Simulation summary

At the MVS level, AgFe2IO6 (R3) shows a calculated E<sub>g</sub> of 1.79 eV.
According to M06-SX, ZrTaMo<sub>2</sub> (Fm-3m) has an average DOS within approximately ±0.2 eV of the Fermi level of 0.824 states/eV per atom and a Fermi-surface average of v<sub>F</sub> of 7.804 10⁵ m/s.
According to MACE-MPA-0 (machine-learned potential), ordered Zr<sub>0.5</sub>Ti<sub>0.5</sub>GeO<sub>4</sub> (Immm) has a ΔE<sub>f</sub> of -2.51 eV per atom.
According to PBEsol, ordered ScSe<sub>0.5</sub>Te<sub>0.5</sub> (R-3m) has a bulk elastic modulus of 79 GPa.
According to HSE06, Rh<sub>3</sub>Cu<sub>2</sub>In (P4/mmm) (lattice parameters set to Rh<sub>3</sub>Zn<sub>2</sub>In values) has an average DOS within approximately ±0.2 eV of the Fermi level of 0.471 states/eV per atom, a spin polarization around the Fermi energy of -59.03 % and a maximum site-projected spin moment of 1.212 μ_B.
At the PBEsol level, GaAl<sub>2</sub>BP<sub>4</sub> (R3m) ((0001) in-plane biaxial strain of +2.4%, no out-of-plane cell relaxation) shows an E<sub>strained</sub> − E<sub>unstrained</sub> of 13.71 meV/atom and an average in-plane stress (tensile positive) of 4.808 GPa.
At the r2SCAN level, calcite-type magnesium carbonate (under 15 GPa) shows an elastic stiffness constant C<sub>33</sub> of 234.4 GPa, an elastic stiffness constant C<sub>44</sub> of 88.13 GPa, an isotropic Poisson ratio (VRH) of 0.283, a longitudinal wave velocity of the polycrystalline aggregate of 9.682 km s⁻¹, a transverse acoustic velocity v<sub>T</sub> in polycrystalline form of 5.324 km s⁻¹ and an elastic Debye temperature θ<sub>D</sub> of 871.2 K. Measurements on MgCO3 (R-3c) at ambient pressure find a C33 of 156 GPa (ultrasonic) and a Debye temperature of 746.8 K (single crystal, 298 K, from elastic constants, Hill average from single-crystal elastic constants, ultrasonic pulse). Measurements on MgCO3 (calcite type, R-3c) at ambient pressure find a Poisson's ratio of 0.251 (298 K, Hill average of single-crystal stiffnesses, ultrasonic pulse), a longitudinal speed of sound of 8.241 km/s (298 K, Hill average from measured single-crystal stiffnesses, ultrasonic pulse) and a transverse speed of sound of 4.751 km/s (298 K, Hill average of single-crystal stiffnesses, ultrasonic pulse). Measurements on MgCO3 (magnesite, R-3c) at ambient pressure find a C44 of 54.8 GPa (298 K).
At the r2SCAN level, Ga2AlP2Bi (I-4m2) shows a calculated minimum vertical band gap of 0.221 eV.
According to r²SCANh, ordered Mg<sub>0.2</sub>Cd<sub>0.8</sub>Te (I-4m2) ((001) in-plane biaxial strain of -3%, no out-of-plane cell relaxation) has a calculated E<sub>g</sub> of 2.15 eV.
At the SevenNet-l3i5 (machine-learned potential) level, zinc germanium dinitride (ZnGeN<sub>2</sub>) (R-3m) shows a ΔE<sub>f</sub> of 0.23 eV per atom.
According to PET-OMat-S (machine-learned potential), MgPd2Ga (P4/mmm) has an elastic stiffness constant C<sub>44</sub> of 58.33 GPa, an isotropic Poisson ratio (VRH) of 0.382, a longitudinal wave velocity of the polycrystalline aggregate of 4.359 km s⁻¹, a transverse acoustic velocity v<sub>T</sub> in polycrystalline form of 1.903 km s⁻¹ and an elastic Debye temperature θ<sub>D</sub> of 257.2 K.
At the HISS level, FeCo2Ga (Fm-3m) (remark: doubtful; without LO-TO splitting) shows a highest optical phonon frequency at Γ of 269 1/cm.
At the rVV10 level, SrPdZnGa2 (I-4m2) shows an average DOS within approximately ±0.2 eV of the Fermi level of 0.482 states/eV per atom.
According to PBEsol, RbAu<sub>2</sub>PSe<sub>4</sub> (I222) (under 1.5 GPa) has an atomic volume of 26.0 Å^3/atom.
At the PBEsol level, Ti<sub>5</sub>Cu<sub>3</sub> (Im-3m) shows a ΔE<sub>f</sub> of 0.00 eV per atom.
According to HSE06, Fr<sub>2</sub>NaBiH<sub>2</sub>F<sub>4</sub> (I4/mmm) has a ΔE<sub>f</sub> of -1.73 eV per atom.